Computed values

beta-disodium disulfide (11-20) surface, 8.9 Å film by DFT-PBEsol → electron affinity 2.60 eV
B2NP [R3m], (11-20) surface, 8.7 Å film by DFT-PBEsol → surface energy 0.62 J/m2
AlCu (11-20) surface [P-6m2], 5.5 Å film by DFT-PBEsol → work function 4.09 eV
LiBi (110) surface [P4/mmm], 7.1 Å film by r2SCAN+D3(BJ) → density of states within about 0.2 eV of the Fermi level 0.509 states/eV per atom
rutile-type zirconium(IV) oxide by DFT-HSE06 → calculated smallest direct gap 5.321 eV [expt.: ZrO2 (monoclinic, P21/c): smallest direct gap = 5.3 eV (electron energy loss spectroscopy)]
TaWN2 (11-20) surface [P-6m2], 7.3 Å film by r2SCAN+SOC → calculated band gap 0.00 eV
Cr3Si-type Mo3Pt, Au on the Pt site, 12.5% Au by DFT-PBEsol → density of states within about 0.4 eV of the Fermi level 0.932 states/eV per atom
TiGeO4 (010) surface [Cmmm], 9.6 Å film by DFT-r2SCAN → ionization potential 7.77 eV